Within PET-MAD-S 1.6 (machine-learned potential), C54 Al2Ru is found to have a softest optical mode frequency at q = 0 (negative if unstable) of 125.5 cm-1.
Within HSE06, hexagonal cobalt carbodiimide in P6_3/mmc, hexagonal ((0001) biaxial strain, ε∥ = -3%, ε⊥ = 0) (remark: without LO-TO splitting) is found to have a highest phonon wavenumber at q = 0 (without LO–TO splitting) of 2083 cm-1.
Within rev-vdW-DF2, cubic NiInSb in F-43m, cubic is found to have a formation enthalpy of -0.15 eV per atom.
rhombohedral lithium thioindate in R-3m, rhombohedral was studied in PBEsol, where its single-crystal elastic constant C33 equals 80.20 GPa, its single-crystal elastic constant C44 equals 28.65 GPa, its ν (Hill average) equals 0.227, its polycrystalline longitudinal sound velocity equals 4.912 km s⁻¹, its transverse sound velocity vt of the polycrystalline aggregate equals 2.920 km s⁻¹ and its θD from elastic constants equals 365.3 K.
Within r²SCAN+D4, trigonal ZnCd3S3Te in P3m1, trigonal (-1.5% isotropic strain within the (0001) plane) is found to have a mean atomic volume of 25.3 A^3/atom.
Within PET-OMAD-S (machine-learned potential), orthorhombic Au5Ag3 in Amm2, orthorhombic is found to have a transverse sound velocity vt of the polycrystalline aggregate of 1.432 km s⁻¹ and a θD from elastic constants of 188.0 K.
tetragonal Pd4Sc3Y in P4/mmm, tetragonal was studied in PBEsol, where its mean density of states in a window of roughly ±0.2 eV centred on EF equals 0.691 states/eV per atom.
Within r2SCAN, Hf2NbC3 in P-3m1 (-0.8% uniaxial strain along [0001]) is found to have a mean atomic volume of 12.0 A^3/atom.
trigonal PbCaSO6 in P312, trigonal was studied in MACE-MPA-0+D3(BJ) (machine-learned potential), where its softest optical mode frequency at q = 0 (negative if unstable) equals 90.14 cm-1.
orthorhombic Pr2LiSe3H in Immm, orthorhombic was studied in r2SCAN, where its total magnetic moment per atom equals 0.57 μ_B/atom.
rhombohedral Al2Co3 in R-3m, rhombohedral was studied in PBEsol, where its total magnetic moment per atom equals 0.51 μ_B/atom.
Within GFN1-xTB (tight binding), hexagonal silicon carbide in P-6m2, hexagonal ([11-20] axis strained uniaxially by +1%) is found to have a mean atomic volume of 16.0 A^3/atom. Experimentally, unstrained SiC (27-layer polytype, R3m) has a volume of 10.34 Å³/atom (diffraction).
tetragonal CuLaSi in I-4m2, tetragonal was studied in PBEsol, where its mean density of states in a window of roughly ±0.2 eV centred on EF equals 0.789 states/eV per atom, its Drude plasma energy ħω_p averaged over directions equals 2.745 eV, its intraband plasma frequency ωp (E ∥ ab) equals 2.937 eV, its Drude plasma energy ħω_p along the c axis equals 2.316 eV, its direction-averaged ρλ equals 18.98 10⁻¹⁶ Ω m² and its ab-plane ρ × λ equals 16.77 10⁻¹⁶ Ω m².
tetragonal RaAg2SiS4 in I-42m, tetragonal was studied in PBEsol, where its mean atomic volume equals 22.8 A^3/atom.
trigonal V2NbTaC2 in P3m1, trigonal was studied in MACE-MPA-0 (machine-learned potential), where its Voigt–Reuss–Hill shear modulus equals 75.61 GPa, its isotropic Young's modulus in the Voigt–Reuss–Hill (VRH) scheme equals 205.1 GPa, its single-crystal elastic constant C11 equals 391.1 GPa, its single-crystal elastic constant C12 equals 145.8 GPa, its single-crystal elastic constant C13 equals 164.7 GPa and its single-crystal elastic constant C33 equals 409.7 GPa.
Within HSE06, Ba5Bi2OS in P4/mmm is found to have a formation enthalpy of -1.69 eV per atom.